Simulation summary

Formula  Symmetry  System  Theory  Remark  Result  experiment
Pb2SeTe  Pm  As substituting for Te (site 2 of 3), 1 in 6  BEEF-vdW  -  calculated max. energy gap near E_F 0.507 eV; calculated E_LUMO − E_HOMO 0.000 eV  undoped PbSe0.5Te0.5 (alloy, Fm-3m): band gap 0.3 eV (300 K, optical gap)
Mg4Au6InHg  P2/m  -  DFT (PBEsol)  -  V/N 17.9 A^3/atom  -
Zr2SeTe3  No. 164  2D slab, 2L  HISS  doubtful  calculated E_gap 0.21 eV  -
Ti4SbN2S(11-20) surface  No. 187  t_film = 6.4 Å  DFT (PBEsol)  -  surface formation energy 1.75 J m-2  -
RuPt2NiAl4  No. 139  neutral antisite ruthenium on the nickel sublattice (RuNi), supercell of 32 atoms  DFT (PBEsol)  -  electronic density of states near the Fermi level (within about 0.4 eV) 0.308 states/eV per atom  -
Sn2Ge5Si  No. 6  neutral tin vacancy (VSn) (next to 2 Ge and 2 Si), 32-site supercell, all Δμ = 0 relative to the elemental phases  r2SCAN meta-GGA  -  formation enthalpy 3.31 eV  -
Nb5Se4  No. 87  zinc at the niobium position (ZnNb) (7-fold site), substitution level 1/15  HSE06 hybrid DFT  -  electronic density of states near the Fermi level (within about 0.4 eV) 0.351 states/eV per atom  -
In8GaBi2  No. 71  -  DFT (PBEsol)  -  V/N 26.8 A^3/atom  -
Ti3Pt2PdZn2Al(010) surface  No. 38  t_film = 19.3 Å  DFT (PBEsol)  -  surface formation energy 2.35 J m-2  -
HfZr5C4N2  No. 12  -  DFT (PBEsol)  -  electronic density of states near the Fermi level (within about 0.4 eV) 0.193 states/eV per atom; ΔE_mix vs. P-3m1 Zr3C2N and P-3m1 Hf3C2N -0.961 meV per atom  -
Fr2PtH2  I4/mmm  (100) surface, 4.4 Å film  r2SCAN+SOC  -  ionization potential (IP) 2.14 eV  -
YNi4In  No. 216  neutral antisite yttrium on the indium sublattice (YIn), 24-site supercell, all Δμ = 0 relative to the elemental phases  r2SCAN+SOC  -  formation enthalpy -0.08 eV  -
AuAlS2  P2/c  (010) surface, 14.1 Å film  HSE03  -  calculated minimum direct energy gap 2.178 eV  -
BaIr2GaSn  P4/nmm  neutral Sn-on-Ir antisite (4-fold site), 30-atom cell  r2SCAN meta-GGA  -  electronic density of states near the Fermi level (within about 0.4 eV) 0.516 states/eV per atom  -
LiNi2Si  Fm-3m  Sb substituting for Si, 1 in 8  r2SCAN+SOC  -  ΔE_sub 1.20 eV  -
CaY3  P-6m2  -  HSE06 hybrid DFT  -  electronic density of states near the Fermi level (within about 0.2 eV) 1.111 states/eV per atom; Fermi velocity averaged over the Fermi surface 1.686 10⁵ m/s  -
MgZn2Se3(100) surface  No. 119  t_film = 8.1 Å  HSE06 hybrid DFT  -  electron affinity 3.42 eV  -
Rb2KNbO4  No. 121  neutral potassium vacancy (VK), 40-site supercell, all Δμ = 0 relative to the elemental phases  r2SCAN+D3(BJ)  -  formation enthalpy 4.30 eV  -
PtAg2  P-3m1  -  DFT (PBEsol)  -  electronic density of states near the Fermi level (within about 0.2 eV) 0.353 states/eV per atom; Fermi velocity averaged over the Fermi surface 8.934 10⁵ m/s  -
MgWO4  No. 15  -  PET-OMat-S+D3(BJ) (machine-learned potential)  -  V/N 12.2 A^3/atom  MgWO4 (P2/c): volume 11.00 Å³/atom (diffraction)
Pd2Cu2InSn  I4mm  (100) surface, 3.8 Å film  r2SCAN meta-GGA  -  electronic density of states near the Fermi level (within about 0.2 eV) 0.407 states/eV per atom  -
Cr8Ru5  -  slab model of the (10-11) surface, around 8 Å in thickness  DFT-LDA  -  calculated E_gap 0.00 eV  -
CdZn2S2Se  No. 160  neutral selenium vacancy (VSe), 24-site supercell, all Δμ = 0 relative to the elemental phases  DFT (PBEsol)  -  formation enthalpy 1.57 eV  -
AgZnBi  No. 12  neutral antisite silver on the bismuth sublattice (AgBi), supercell of 24 atoms  MS-PBEl  -  electronic density of states near the Fermi level (within about 0.4 eV) 0.314 states/eV per atom  -